DFT results

PET-MAD-S 1.6 (machine-learned potential) run on Cd3 S6 Se2 Zn5 (No. 156) finished: polycrystalline shear modulus in the Voigt-Reuss-Hill approximation = 23.38 GPa, isotropic Young's modulus in the Voigt–Reuss–Hill (VRH) scheme = 62.55 GPa, elastic constant C11 = 95.65 GPa, elastic constant C12 = 48.68 GPa, elastic constant C13 = 41.79 GPa, elastic constant C33 = 124.4 GPa
PET-OMat-S (machine-learned potential) run on Pd3 Rh2 (No. 166) finished: softest optical mode frequency at q = 0 (negative if unstable) = 53.32 cm⁻¹
r²SCAN+rVV10 run on ZnSe (P-3m1) finished: volume per atom = 23.1 Å^3/atom; vs measured: ZnSe (F-43m): volume 22.55 Å³/atom (diffraction)
rev-vdW-DF2 run on Ga1 In1 S2 Se1 (No. 36) finished: lowest photon energy hν with α ≥ 10 μm⁻¹ = 2.447 eV, power reflection coefficient at 589 nm = 28.78 %, refractive index n (λ = 589 nm) = 3.288, absorption index k at 589 nm = 0.280, refractive index n (λ = 193 nm) = 2.076, absorption index k at 193 nm = 2.271